Calculated properties

Ba₃Al₂N₄ [Pnna] by DFT-r2SCAN -> compression modulus 84 GPa
CeNiIn [P6̄2m] by DFT-r2SCAN -> plasma frequency 1.84 eV, root-mean-square Fermi velocity 1.32 ×10⁵ m/s, λ × ρ_0 24.3 ×10⁻¹⁶ Ω m², minimum plasma energy ħω_p 0.97 eV, Drude plasma energy (maximum over directions) 2.89 eV, product of bulk resistivity and mean free path (ρ_0λ) along the optimal axis 10.9 ×10⁻¹⁶ Ω m²
La3CuAg2 [P4/mmm] by DFT-r2SCAN -> volume-normalised absorption cross-section of a small spherical particle in water over 400–700 nm 25 μm²/μm³, volume-normalised absorption cross-section of a small spherical particle in water over 700–1350 nm 7.5 μm²/μm³
ZnNi4O5 [C2/m] by r²SCAN+U -> G 99.7 GPa, modulus of elasticity 258 GPa, Poisson's ratio (μ) 0.29, mass density 6.81 g/cm3, bulk modulus 209 GPa, universal anisotropic index 0.05
C9H14CuF3O3S [P-1] by r²SCAN+rVV10 -> G 5.9 GPa, modulus of elasticity 15.5 GPa, Poisson's ratio (μ) 0.31, mass density 1.85 g/cm3, bulk modulus 12.8 GPa, universal anisotropic index 1.0
CsLaNiBr₆ [P312] by r²SCAN+U+rVV10 -> effective mass of holes in the a–b plane 6.3 m_0, hole mass parallel to the c-axis 12 m_0
cotunnite-type SrH₂ [Pnma] by DFT-r2SCAN -> G 26.6 GPa, modulus of elasticity 65.1 GPa, Poisson's ratio (μ) 0.22, mass density 3.34 g/cm3, bulk modulus 39.2 GPa, universal anisotropic index 0.07 [lab value: density 3.27 g/cm³ (distorted PbCl2 type); SrH2 (P63/mmc): bulk modulus 42.4 GPa (extrapolated to zero pressure from above about 7 GPa, at room temperature, by x-ray diffraction under compression, on a powder)]
Ca₅AgGa₄ [P4/mmm] by DFT-r2SCAN -> electric field gradient (EFG) V_zz at silver nuclei -0.82 ×10²¹ V/m², silver electric field gradient (EFG) asymmetry parameter 0.00